Experiment gives SrCu5 (P6/mmm) a = 5.261, c = 4.058 Å (diffraction). PBEsol gives CaCu5-type SrCu5 a density of 7.291 g/cm³, a mean distance to the nearest neighbour of 2.573 Å, a lattice constant a of 5.169 Å, a lattice constant c of 3.990 Å and a mean distance from the Cu site to its first shell of neighbours of 2.522 Å. PBE predicts that CdPbSSe [P3m1, no. 156] has a density of 5.504 g/cm³, a mean distance to the nearest neighbour of 2.719 Å, a lattice constant a of 4.359 Å, a lattice constant c of 15.79 Å and a mean distance from the Pb site to its 4 nearest neighbours of 2.928 Å. r2SCAN gives Pb3SnTi2O9 [Cmmm] a density of 8.563 g/cm³, a mean distance to the nearest neighbour of 2.096 Å, a lattice constant a of 5.636 Å, a lattice constant b of 16.89 Å, a lattice constant c of 3.992 Å and a mean distance from the Sn site to its 6 nearest neighbours of 2.036 Å. In the lab, In2Ge2O7 (C2/m) shows a = 6.647, b = 8.773, c = 4.918 Å (300 K, X-ray diffraction, on the paper's own axes). PBE predicts that thortveitite-type In2Ge2O7 [C2/m] has a density of 5.448 g/cm³, a mean distance to the nearest neighbour of 1.838 Å, a lattice constant a of 6.764 Å, a lattice constant b of 8.973 Å, a lattice constant c of 5.009 Å and a β of the conventional cell of 102.5 °. PBEsol gives W2MoS9 [Cmmm, no. 65] a density of 3.817 g/cm³, a mean distance to the nearest neighbour of 2.320 Å, a lattice constant a of 9.032 Å, a lattice constant b of 15.63 Å, a lattice constant c of 4.635 Å and a mean distance from the S site to its 2 nearest neighbours of 2.324 Å. PBE gives HgSiNBi [P3m1, no. 156] a density of 7.891 g/cm³, a mean distance to the nearest neighbour of 2.140 Å, a lattice constant a of 4.034 Å, a lattice constant c of 6.745 Å and a mean distance from the Bi site to its 4 nearest neighbours of 2.782 Å. PBEsol predicts that WNb3 [Pmma, no. 51] has a density of 11.34 g/cm³, a mean distance to the nearest neighbour of 2.776 Å, a lattice constant a of 3.218 Å, a lattice constant b of 4.585 Å, a lattice constant c of 9.184 Å and a mean distance from the Nb site to its 8 nearest neighbours of 2.810 Å. PBEsol gives HgPbSTe [R3m] a density of 7.581 g/cm³, a mean distance to the nearest neighbour of 2.723 Å, a lattice constant a of 4.797 Å, a lattice constant c of 18.71 Å and a mean distance from the Pb site to its 4 nearest neighbours of 2.849 Å. PBE predicts that La2Pd3IrPb4 [P4mm] has a density of 10.88 g/cm³, a mean distance to the nearest neighbour of 2.880 Å, a lattice constant a of 4.749 Å, a lattice constant c of 10.94 Å and a mean distance from the Pb site to its first shell of neighbours of 2.750 Å. When Ba3PbO (Pm-3m) is measured, a = 5.489 Å (single crystal, 295 K, single-crystal X-ray diffraction). PBEsol gives inverse perovskite Ba3PbO a density of 6.508 g/cm³, a mean distance to the nearest neighbour of 2.952 Å, a lattice constant a of 5.452 Å and a mean distance from the Ba site to its 2 nearest neighbours of 2.726 Å. PBEsol predicts that NaMg4LaP4 [P2/m, no. 10] has a density of 2.908 g/cm³, a mean distance to the nearest neighbour of 2.640 Å, a lattice constant a of 6.984 Å, a lattice constant b of 4.264 Å, a lattice constant c of 7.343 Å and a β of the conventional cell of 90.50 °. PBEsol gives CdAl2Se2Te2 [P1, no. 1] a density of 4.840 g/cm³, a mean distance to the nearest neighbour of 2.501 Å, a lattice constant a of 7.157 Å, a lattice constant b of 7.159 Å and a lattice constant c of 8.172 Å. PBE+D3(BJ) predicts that Ca2PbSnF8 [P4mm, no. 99] has a density of 5.011 g/cm³, a mean distance to the nearest neighbour of 2.262 Å, a lattice constant a of 4.334 Å, a lattice constant c of 9.846 Å and a mean distance from the Ca site to its first shell of neighbours of 2.660 Å. PBEsol predicts that MgHfSi [P63/mmc] has a density of 7.372 g/cm³, a mean distance to the nearest neighbour of 2.703 Å, a lattice constant a of 4.440 Å, a lattice constant c of 6.093 Å and a mean distance from the Mg site to its 3 nearest neighbours of 2.563 Å. PBE predicts that Sr2OBr2 [Cmmm, no. 65] has a density of 4.247 g/cm³, a mean distance to the nearest neighbour of 2.819 Å, a lattice constant a of 5.565 Å, a lattice constant b of 13.75 Å, a lattice constant c of 3.587 Å and a mean distance from the Sr site to its 2 nearest neighbours of 2.448 Å. In the lab, unstrained KZnF3 (cubic perovskite, Pm-3m) shows a density of 4.024 g/cm³ (295 K, X-ray density). PBE predicts that cubic perovskite KZnF3 [Pm-3m] (-2.4% uniaxial strain along [001]) has a density of 3.850 g/cm³, a mean distance to the nearest neighbour of 2.216 Å, a shortest distance from F to its first shell of neighbours of 2.014 Å, a longest distance from F to its first shell of neighbours of 2.079 Å and a mean transverse strain of 0.734 %. In experiments on AlAs (F-43m), the density is 3.73 g/cm³ (300 K). PBEsol predicts that wurtzite aluminum arsenide [P63mc, no. 186] has a density of 3.685 g/cm³, a mean distance to the nearest neighbour of 2.459 Å, a lattice constant a of 4.011 Å, a lattice constant c of 6.592 Å and a mean distance from the As site to its 4 nearest neighbours of 2.462 Å. PBE gives CdZnSc4O8 [F-43m, no. 216] a density of 4.483 g/cm³, a mean distance to the nearest neighbour of 2.104 Å, a lattice constant a of 8.961 Å and a mean distance from the Sc site to its 6 nearest neighbours of 2.133 Å. PBEsol predicts that AuScHf2O6 [Pmm2, no. 25] has a density of 8.451 g/cm³, a mean distance to the nearest neighbour of 2.011 Å, a lattice constant a of 3.984 Å, a lattice constant b of 8.503 Å, a lattice constant c of 4.030 Å and a mean distance from the Hf site to its 6 nearest neighbours of 2.079 Å. Experiment gives SrTe (Fm-3m) a density of 4.83 g/cm³ (rock-salt) and a = 6.65 Å (rock salt). PBE predicts that B1 strontium telluride has a density of 4.704 g/cm³, a mean distance to the nearest neighbour of 3.362 Å, a lattice constant a of 6.723 Å and a mean distance from the Te site to its 6 nearest neighbours of 3.362 Å. PBEsol gives FeCo2Pt [Pmm2, no. 25] a density of 12.83 g/cm³, a mean distance to the nearest neighbour of 2.506 Å, a lattice constant a of 2.627 Å, a lattice constant b of 4.139 Å, a lattice constant c of 4.390 Å and a mean distance from the Pt site to its 12 nearest neighbours of 2.576 Å. When LuAlO3 (perovskite, Pnma) is measured, the density is 8.34 g/cm³ (single crystal). PBE predicts that LuAP (LuAlO3) [I4/mcm, no. 140] has a density of 8.380 g/cm³, a mean distance to the nearest neighbour of 1.950 Å, a lattice constant a of 5.195 Å, a lattice constant c of 7.340 Å and a mean distance from the Lu site to its 8 nearest neighbours of 2.433 Å. PBEsol predicts that AuInTe2 [P3m1] has a density of 7.167 g/cm³, a mean distance to the nearest neighbour of 2.749 Å, a lattice constant a of 4.542 Å, a lattice constant c of 7.353 Å and a mean distance from the Te site to its 4 nearest neighbours of 2.794 Å. PBEsol gives Hf2ZrWN4 [P2/m] a density of 12.90 g/cm³, a mean distance to the nearest neighbour of 2.215 Å, a lattice constant a of 5.439 Å, a lattice constant b of 3.166 Å, a lattice constant c of 5.466 Å and a β of the conventional cell of 109.7 °.